Calculated properties

Calculations on CsCl-type CsAu (Pm-3m) (at 1 GPa) with PBE yield a mean atomic volume of 38.8 Å^3/atom. As measured, CsAu (Pm-3m) at ambient pressure has a volume of 38.71 Å³/atom (diffraction).

With WC, we obtain for TlCl (Pm-3m) a mean atomic volume of 26.3 Å^3/atom. When it is measured, the volume is 29.68 Å³/atom (diffraction).

Calculations on GeSiN2O (P21) (+1.5% biaxial strain in the (100) plane) with r2SCAN yield a mean atomic volume of 13.1 Å^3/atom.

Calculations on ordered Cd0.5Hg0.5S0.5Te0.5 (P3m1) with vdW-DF-C09 yield a mean atomic volume of 29.9 Å^3/atom.

Calculations on ScInO3 (R-3c) with PBE yield a mean atomic volume of 12.7 Å^3/atom.

With LDA, we obtain for ordered In0.75Al0.25Sb0.5As0.5 (C2) a mean atomic volume of 29.3 Å^3/atom.

With MACE-MPA-0 (machine-learned potential), we obtain for Ba2SrHf3O9 (Cmmm) a mean atomic volume of 14.6 Å^3/atom.

With GFN1-xTB (tight binding), we obtain for AlB3As4 (Pmm2) (at 1.5 GPa) a mean atomic volume of 17.0 Å^3/atom.

Calculations on rhombohedral Sb (R-3m) (-1.2% uniaxial strain along [0001]) with PBEsol yield a mean atomic volume of 29.7 Å^3/atom. Experimentally, unstrained Sb (R-3m) has a volume of 30.14 Å³/atom (diffraction).

Calculations on Zn6GaBi (R-3m) with PET-MAD-S 1.6 (machine-learned potential) yield a mean atomic volume of 18.1 Å^3/atom.

Calculations on zincblende CdSe with r2SCAN yield a mean atomic volume of 28.7 Å^3/atom. Measurements on CdSe (P63mc) find a volume of 28.05 Å³/atom (diffraction).

Calculations on wurtzite InSb (P63mc) (-1% biaxial strain in the (10-10) plane) with PBE yield a mean atomic volume of 36.1 Å^3/atom. Measurements on unstrained InSb (F-43m) find a volume of 33.98 Å³/atom (diffraction).

With GFN1-xTB (tight binding), we obtain for hcp Ag (started as hcp) a mean atomic volume of 18.9 Å^3/atom. In the lab, it shows a volume of 17.81 Å³/atom (diffraction).

Calculations on Ni3Cu3Sn2 (R-3m) with MACE-MPA-0 (machine-learned potential) yield a mean atomic volume of 13.6 Å^3/atom.

With PBEsol, we obtain for ordered CsSn0.5Ge0.5Cl3 (P4/mmm) a mean atomic volume of 31.0 Å^3/atom.

With PBE, we obtain for V2NbTa2C5 (Immm) (+1.2% uniaxial strain along [010]) a mean atomic volume of 10.6 Å^3/atom.

Calculations on K2OsCl4Br2 (Imm2) (at 1.5 GPa) with MACE-MPA-0 (machine-learned potential) yield a mean atomic volume of 27.2 Å^3/atom.

With PET-OMat-S (machine-learned potential), we obtain for IrCoGeSi (P21) a mean atomic volume of 13.3 Å^3/atom.

With PBEsol, we obtain for MnTe (Cmc21) (+1.5% uniaxial strain along [010]) a mean atomic volume of 29.2 Å^3/atom. Experiment gives unstrained MnTe (P63/mmc) a volume of 25.20 Å³/atom (diffraction).

Calculations on alpha-NiS (P63/mmc) (-0.75% uniaxial strain along [1-100]) with PBE yield a mean atomic volume of 13.4 Å^3/atom. In the lab, unstrained NiS (P63/mmc) shows a volume of 13.60 Å³/atom (diffraction).

With PBEsol, we obtain for ordered In0.75Ga0.25 (Cmmm) a mean atomic volume of 23.7 Å^3/atom.

Calculations on Cd3BiPAs2 (P-6m2) with LDA yield a mean atomic volume of 28.6 Å^3/atom.

With PBEsol, we obtain for Zr3SiO8 (Pmmm) a mean atomic volume of 10.2 Å^3/atom.

With PET-OMat-S (machine-learned potential), we obtain for Co2FeSi (Fm-3m) a mean atomic volume of 11.1 Å^3/atom.

Calculations on ordered CdS0.5Se0.5 (P3m1) with r2SCAN yield a mean atomic volume of 27.2 Å^3/atom.

With PBE, we obtain for YGaN2 (P-4m2) a mean atomic volume of 15.0 Å^3/atom.

Calculations on Sn5ZnP2BiAs (Amm2) with PBE yield a mean atomic volume of 28.6 Å^3/atom.

Calculations on ordered In1.5Ga1.5N2Sb (Cm) with r2SCAN+rVV10 yield a mean atomic volume of 17.9 Å^3/atom.

Calculations on CoZnTe2 (P3m1) (+0.75% biaxial strain in the (11-20) plane) with PBE yield a mean atomic volume of 27.2 Å^3/atom.

Calculations on LaBiV2O8 (I-4m2) with PBE+U yield a mean atomic volume of 15.3 Å^3/atom.

With PBE, we obtain for Ga2AlNAs2 (P3m1) a mean atomic volume of 19.4 Å^3/atom.

With PBEsol, we obtain for ScAlO3 (R32) a mean atomic volume of 10.0 Å^3/atom. Experiment gives ScAlO3 (Pnma) a volume of 9.30 Å³/atom (293 K, diffraction).